Computed values

LDA (VWN) predicts that LiAlSe2 (space group P-3m1) has an electron effective mass of 0.36 m_e. evGW0@r²SCAN gives CsLiI<sub>2</sub> (space group P4/nmm) (+3% uniaxial strain along [001], other dimensions held) a computed direct gap E<sub>g</sub>,dir of 6.249 eV. PET-OMAD-S (machine-learned potential) predicts that C<sub>2</sub>Si<sub>3</sub>Ge<sub>5</sub> (space group R3m) has a mean atomic volume of 17.3 Å³ per atom. DFT-PBEsol gives InAlSe<sub>2</sub> (space group R3m) a ΔE<sub>f</sub> of -0.61 eV atom⁻¹. DFT (LDA) predicts that ZnSiP<sub>2</sub> (space group P-4m2) has a computed energy band gap of 0.69 eV. As measured, ZnSiP2 (I-42d) has a band gap of 2.07 eV (experimental pseudodirect gap quoted from Landolt-Börnstein). SOGGA gives In<sub>2</sub>Ga<sub>2</sub>AsP<sub>3</sub> (space group R3m) (at 0.5 GPa) a mean atomic volume of 23.1 Å³ per atom. r²SCAN+rVV10 gives CrBr<sub>2</sub>Cl (space group P1) a softest optical mode frequency at q = 0 (negative if unstable) of 76.45 cm-1. DFT-r2SCAN predicts that In<sub>2</sub>CuAu (space group Amm2) has a computed energy band gap of 0.00 eV. SevenNet-0 (machine-learned potential) gives PdAu<sub>2</sub>Sn<sub>4</sub> (space group R-3m) (remark: doubtful: it relaxed to a cell whose proportions differ from the given one's by over 8%) a ΔE<sub>f</sub> of -0.28 eV atom⁻¹. DFT-r2SCAN gives SnB2Se4 (space group I422) a softest optical mode frequency at q = 0 (negative if unstable) of -36.72 cm-1. HLE17 gives Cd<sub>2</sub>Hg<sub>3</sub>S<sub>2</sub>Te<sub>3</sub> (space group R3m) a computed energy band gap of 0.00 eV. SCAN gives Ag2GeS2Te (space group Imm2) (remark: doubtful: it includes the strain energy of another functional's geometry) a ΔE<sub>f</sub> of -0.21 eV atom⁻¹. r²SCAN+D3(BJ)-ATM predicts that ZrTi<sub>2</sub>Se<sub>6</sub> (space group R-3) has a density of states within about 0.2 eV of the Fermi energy of 0.113 states/eV per atom. DFT-PBEsol gives wurtzite-stannite MgCu<sub>2</sub>SiSe<sub>4</sub> (-1.2% uniaxial strain along [010]) a total energy per atom referenced to zero strain of 0.628 meV atom⁻¹ and an applied uniaxial stress (σ > 0 for tension) of -0.775 GPa. DFT-PBEsol predicts that ScO<sub>2</sub> (space group P-1) (+1% uniaxial strain along [001]) has a computed energy band gap of 0.00 eV. MACE-MPA-0 (machine-learned potential) predicts that YLiO<sub>2</sub> (space group P6<sub>3</sub>/mmc) has a mean atomic volume of 15.5 Å³ per atom. When YLiO2 (P21/c) is measured, the volume is 12.87 Å³/atom (diffraction). r²SCAN+SOC gives SrIr<sub>2</sub>B<sub>2</sub> (space group Fddd) a density of states within about 0.2 eV of the Fermi energy of 0.167 states/eV per atom. DFT-r2SCAN gives YTe<sub>2</sub> (space group P4/nmm) (remark: doubtful) a density of states within about 0.4 eV of the Fermi energy of 0.158 states/eV per atom. DFT-PBEsol gives TaNb<sub>2</sub> (space group Cmmm) (remark: without LO-TO splitting) an ω<sub>max</sub>(Γ) of 209 cm-1. DFT-r2SCAN predicts that La<sub>3</sub>LuCo<sub>4</sub>Si<sub>4</sub> (space group I4mm) has a ΔE<sub>f</sub> of -0.65 eV atom⁻¹. DFT-PBEsol gives Zr<sub>2</sub>NiGe (space group P2<sub>1</sub>/m) a mean atomic volume of 17.4 Å³ per atom. TPSS predicts that Fe<sub>2</sub>SiGe (space group P4/mmm) has a mean atomic volume of 11.0 Å³ per atom. DFT (LDA) gives HgScAu2Si2 (space group P-6m2) (+3% biaxial strain in the (0001) plane) a mean atomic volume of 17.9 Å³ per atom. DFT-r2SCAN predicts that Na2Ga2Se3Te (space group C2) has a directionally averaged hole effective mass (harmonic mean) of 0.508 m_e.